AlB2-type TaB$_2$ (P6/mmm, hexagonal) by PET-MAD-S 1.6 (machine-learned potential) → elastic stiffness constant C$_{44}$ 252.2 GPa, Poisson's ratio ν$_H$ in the Hill approximation 0.184, v$_L$ (polycrystal) 6.487 km/s, transverse elastic wave velocity in the polycrystal 4.036 km/s, Debye temperature (elastic) 633.8 K [expt.: Debye temperature = 545 K]
WVC$_2$ (P$\bar{3}$m1, trigonal) by MACE-MPA-0 (machine-learned potential) → elastic stiffness constant C$_{44}$ 215.1 GPa, Poisson's ratio ν$_H$ in the Hill approximation 0.288, v$_L$ (polycrystal) 8.172 km/s, transverse elastic wave velocity in the polycrystal 4.456 km/s, Debye temperature (elastic) 685.7 K
YScInN3 (P3m1) by PET-MAD-S 1.6 (machine-learned potential) → elastic stiffness constant C$_{44}$ 88.01 GPa, Poisson's ratio ν$_H$ in the Hill approximation 0.247, v$_L$ (polycrystal) 7.072 km/s, transverse elastic wave velocity in the polycrystal 4.100 km/s, Debye temperature (elastic) 578.9 K
hexagonal ReB$_2$ by PET-OMAD-S (machine-learned potential) → elastic stiffness constant C$_{44}$ 256.9 GPa, Poisson's ratio ν$_H$ in the Hill approximation 0.188, v$_L$ (polycrystal) 7.191 km/s, transverse elastic wave velocity in the polycrystal 4.458 km/s, Debye temperature (elastic) 704.3 K [expt.: C44 = 269 GPa (hexagonal ReB2 type, 295 K, resonant ultrasound spectroscopy), Poisson's ratio = 0.21 (hexagonal ReB2 type, 295 K, resonant ultrasound spectroscopy), Debye temperature = 738 K (polycrystal, 300 K, from elastic constants, resonant ultrasound spectroscopy)]
ZrPt$_2$Si$_2$ (I4/mmm, tetragonal) by PET-OMAD-S (machine-learned potential) → elastic stiffness constant C$_{44}$ 67.80 GPa, Poisson's ratio ν$_H$ in the Hill approximation 0.365, v$_L$ (polycrystal) 4.794 km/s, transverse elastic wave velocity in the polycrystal 2.209 km/s, Debye temperature (elastic) 295.8 K
body-centered cubic K by PBEsol → elastic stiffness constant C$_{44}$ 2.84 GPa, Poisson's ratio ν$_H$ in the Hill approximation 0.346 [expt.: C44 = 1.88 GPa (single crystal, 298 K, adiabatic), Poisson's ratio = 0.35 (bcc)]
hcp Ru, at 9 GPa by PET-OMAD-S (machine-learned potential) → elastic stiffness constant C$_{44}$ 190.6 GPa, Poisson's ratio ν$_H$ in the Hill approximation 0.256, v$_L$ (polycrystal) 7.052 km/s, transverse elastic wave velocity in the polycrystal 4.037 km/s, Debye temperature (elastic) 568.4 K [expt.: Ru (P63/mmc) at ambient pressure: longitudinal speed of sound = 6.534 km/s (298 K); Ru (hcp, P63/mmc) at ambient pressure: Poisson's ratio = 0.25, transverse speed of sound = 3740 m/s; Ru (hexagonal, P63/mmc) at ambient pressure: C44 = 180.6 GPa (single crystal, 298 K), Debye temperature = 600 K (approximate)]
face-centered cubic Au by PBE → elastic stiffness constant C$_{44}$ 26.20 GPa, Poisson's ratio ν$_H$ in the Hill approximation 0.437, v$_L$ (polycrystal) 3.005 km/s, transverse elastic wave velocity in the polycrystal 1.003 km/s, Debye temperature (elastic) 129.7 K [expt.: C44 = 42.4 GPa (cubic, single crystal, 298 K, adiabatic), Poisson's ratio = 0.42 (fcc), longitudinal speed of sound = 3240 m/s (293 K, hard drawn), transverse speed of sound = 1.2 km/s (293 K, hard-drawn), Debye temperature = 175 K (Bloch-Grüneisen fit to resistivity)]
Sc$_2$C (P$\bar{3}$m1, trigonal) by PBEsol → elastic stiffness constant C$_{44}$ -3.73 GPa
HgAl$_2$Te$_4$ (I$\bar{4}$, tetragonal) by PET-OMAD-S (machine-learned potential) → elastic stiffness constant C$_{44}$ 25.82 GPa, Poisson's ratio ν$_H$ in the Hill approximation 0.247, v$_L$ (polycrystal) 3.010 km/s, transverse elastic wave velocity in the polycrystal 1.744 km/s, Debye temperature (elastic) 182.3 K
In$_2$GaN$_3$ (I$\bar{4}$m2, tetragonal) by PET-OMAD-S (machine-learned potential) → elastic stiffness constant C$_{44}$ 85.18 GPa, Poisson's ratio ν$_H$ in the Hill approximation 0.313, Vickers hardness (empirical model) 9.307 GPa, v$_L$ (polycrystal) 5.804 km/s, transverse elastic wave velocity in the polycrystal 3.027 km/s, Debye temperature (elastic) 417.9 K
KInTe$_2$ (I4/mcm, tetragonal) by PET-OMAD-S (machine-learned potential) → elastic stiffness constant C$_{44}$ 9.00 GPa, Poisson's ratio ν$_H$ in the Hill approximation 0.251, v$_L$ (polycrystal) 2.512 km/s, transverse elastic wave velocity in the polycrystal 1.448 km/s, Debye temperature (elastic) 148.8 K
Mo$_3$Ag (Pm$\bar{3}$m, cubic) by r²SCAN → elastic stiffness constant C$_{44}$ 161.1 GPa, direction-averaged Drude plasma frequency 6.752 eV, orientationally averaged ρλ figure of merit 7.809 10⁻¹⁶ Ω m², Poisson's ratio ν$_H$ in the Hill approximation 0.325, v$_L$ (polycrystal) 5.869 km/s, transverse elastic wave velocity in the polycrystal 2.991 km/s
TaVC$_2$ (P$\bar{6}$m2, hexagonal) by PET-OMat-S (machine-learned potential) → elastic stiffness constant C$_{44}$ 119.5 GPa, Poisson's ratio ν$_H$ in the Hill approximation 0.353
rock-salt CaSe (Fm-3m), at 6 GPa by PBEsol → elastic stiffness constant C$_{44}$ 27.81 GPa, Poisson's ratio ν$_H$ in the Hill approximation 0.264, v$_L$ (polycrystal) 5.554 km/s, transverse elastic wave velocity in the polycrystal 3.144 km/s, Debye temperature (elastic) 366.4 K
wurtzite BN, at 8 GPa by PET-OMAD-S (machine-learned potential) → elastic stiffness constant C$_{44}$ 320.0 GPa, Poisson's ratio ν$_H$ in the Hill approximation 0.149, v$_L$ (polycrystal) 15.83 km/s, transverse elastic wave velocity in the polycrystal 10.17 km/s, Debye temperature (elastic) 1855 K [expt.: BN (cubic, F-43m) at ambient pressure: Poisson's ratio = 0.12 (polycrystal, 298 K); BN (w-BN (wurtzite), P63mc) at ambient pressure: Debye temperature = 1460 K; BN (wurtzite, P63mc) at ambient pressure: longitudinal speed of sound = 16000 m/s (orientational average, inelastic X-ray scattering), transverse speed of sound = 11450 m/s (orientational average, inelastic X-ray scattering)]
rock-salt TaC (Fm$\bar{3}$m, cubic), at 2.5 GPa by PBEsol → elastic stiffness constant C$_{44}$ 184.9 GPa, Poisson's ratio ν$_H$ in the Hill approximation 0.230, v$_L$ (polycrystal) 6.744 km/s, transverse elastic wave velocity in the polycrystal 3.993 km/s, Debye temperature (elastic) 594.7 K [expt.: TaC (B1, Fm-3m) at ambient pressure: C44 = 153 GPa (single crystal, ultrasonics); TaC (Fm-3m) at ambient pressure: Poisson's ratio = 0.24 (experiment of Brown et al. 1966), Debye temperature = 616 K (calorimetric, per gram-atom basis, average or preferred value, low-temperature heat capacity)]
TiCu$_2$Ga (Fm$\bar{3}$m, cubic) by PBEsol → elastic stiffness constant C$_{44}$ 100.6 GPa, Poisson's ratio ν$_H$ in the Hill approximation 0.349
Ta$_2$NbRu$_3$ (P4/mmm, tetragonal) by PET-OMAD-S (machine-learned potential) → elastic stiffness constant C$_{44}$ 67.83 GPa, Poisson's ratio ν$_H$ in the Hill approximation 0.366, v$_L$ (polycrystal) 4.824 km/s, transverse elastic wave velocity in the polycrystal 2.217 km/s, Debye temperature (elastic) 297.8 K
CaCP$_2$ (R$\bar{3}$m, rhombohedral) by SevenNet-l3i5 (machine-learned potential) (remark: doubtful: it relaxed to a cell whose proportions differ from the given one's by over 8%) → elastic stiffness constant C$_{44}$ 5.07 GPa, Poisson's ratio ν$_H$ in the Hill approximation 0.410, v$_L$ (polycrystal) 5.402 km/s, transverse elastic wave velocity in the polycrystal 2.106 km/s, Debye temperature (elastic) 237.2 K
Zn3STe2 (I-4m2) by Stillinger-Weber (force field) → elastic stiffness constant C$_{44}$ 32.08 GPa, Poisson's ratio ν$_H$ in the Hill approximation 0.331, v$_L$ (polycrystal) 4.689 km/s, transverse elastic wave velocity in the polycrystal 2.358 km/s, Debye temperature (elastic) 267.5 K
TaWMoAl (F$\bar{4}$3m, cubic) by PBEsol → elastic stiffness constant C$_{44}$ 103.4 GPa, direction-averaged Drude plasma frequency 5.551 eV, orientationally averaged ρλ figure of merit 6.735 10⁻¹⁶ Ω m², Poisson's ratio ν$_H$ in the Hill approximation 0.416
PbTa$_2$O$_6$ (P$\bar{3}$1m, trigonal) by PET-OMAD-S (machine-learned potential) → elastic stiffness constant C$_{44}$ 36.19 GPa, Poisson's ratio ν$_H$ in the Hill approximation 0.313, v$_L$ (polycrystal) 4.245 km/s, transverse elastic wave velocity in the polycrystal 2.216 km/s, Debye temperature (elastic) 303.5 K
InAl2P2As (I-4m2) by GFN1-xTB (tight binding) → elastic stiffness constant C$_{44}$ 37.58 GPa, Poisson's ratio ν$_H$ in the Hill approximation 0.327, Vickers hardness (empirical model) 4.058 GPa, v$_L$ (polycrystal) 5.311 km/s, transverse elastic wave velocity in the polycrystal 2.696 km/s, Debye temperature (elastic) 316.9 K
TaWMoIr (F$\bar{4}$3m, cubic) by PBEsol → elastic stiffness constant C$_{44}$ 129.1 GPa, Poisson's ratio ν$_H$ in the Hill approximation 0.361, v$_L$ (polycrystal) 4.888 km/s, transverse elastic wave velocity in the polycrystal 2.279 km/s, Debye temperature (elastic) 305.6 K
AgCuAl (P3m1, trigonal) by PET-OMat-S (machine-learned potential) → elastic stiffness constant C$_{44}$ 32.96 GPa, Poisson's ratio ν$_H$ in the Hill approximation 0.364, v$_L$ (polycrystal) 4.550 km/s, transverse elastic wave velocity in the polycrystal 2.104 km/s, Debye temperature (elastic) 285.3 K
ordered Mg$_{0.5}$Zn$_{0.5}$Te (R3m, rhombohedral) by PET-OMAD-S (machine-learned potential) → elastic stiffness constant C$_{44}$ 13.21 GPa, Poisson's ratio ν$_H$ in the Hill approximation 0.328, v$_L$ (polycrystal) 3.626 km/s, transverse elastic wave velocity in the polycrystal 1.835 km/s, Debye temperature (elastic) 195.8 K
LiRuGa$_2$ (Fm$\bar{3}$m, cubic) by PBEsol → elastic stiffness constant C$_{44}$ 95.37 GPa, Poisson's ratio ν$_H$ in the Hill approximation 0.337
chalcopyrite CuAlTe$_2$ by PET-OMAD-S (machine-learned potential) → elastic stiffness constant C$_{44}$ 29.75 GPa, Poisson's ratio ν$_H$ in the Hill approximation 0.332, v$_L$ (polycrystal) 3.989 km/s, transverse elastic wave velocity in the polycrystal 2.000 km/s, Debye temperature (elastic) 222.7 K [expt.: Debye temperature = 303 K (chalcopyrite)]
xenotime-type LuPO$_4$ by PET-OMAD-S (machine-learned potential) → elastic stiffness constant C$_{44}$ 51.40 GPa, Poisson's ratio ν$_H$ in the Hill approximation 0.253, v$_L$ (polycrystal) 5.708 km/s, transverse elastic wave velocity in the polycrystal 3.282 km/s, Debye temperature (elastic) 477.9 K [expt.: C44 = 84.6 GPa (Brillouin scattering), Poisson's ratio = 0.31 (Hill average of elastic constants measured by Brillouin scattering), longitudinal speed of sound = 6.4 km/s (as a Hill average, from the elastic constants), transverse speed of sound = 3.351 km/s (single crystal, Hill average of earlier measured single-crystal elastic constants), Debye temperature = 495 K (as a Hill average, from the elastic constants)]
LaAgSb$_2$ (P4/nmm, tetragonal), at 8 GPa by PET-OMAD-S (machine-learned potential) → elastic stiffness constant C$_{44}$ 44.47 GPa, Poisson's ratio ν$_H$ in the Hill approximation 0.306, v$_L$ (polycrystal) 4.163 km/s, transverse elastic wave velocity in the polycrystal 2.202 km/s, Debye temperature (elastic) 257.6 K [expt.: LaAgSb2 (layered tetragonal Sb-square-net structure, P4/nmm) at ambient pressure: Debye temperature = 260 K (single crystal, calorimetric, relaxation calorimetry)]
ScCuSn (F$\bar{4}$3m, cubic) by LDA → elastic stiffness constant C$_{44}$ 64.79 GPa, Poisson's ratio ν$_H$ in the Hill approximation 0.248, v$_L$ (polycrystal) 5.318 km/s, transverse elastic wave velocity in the polycrystal 3.078 km/s, Debye temperature (elastic) 383.6 K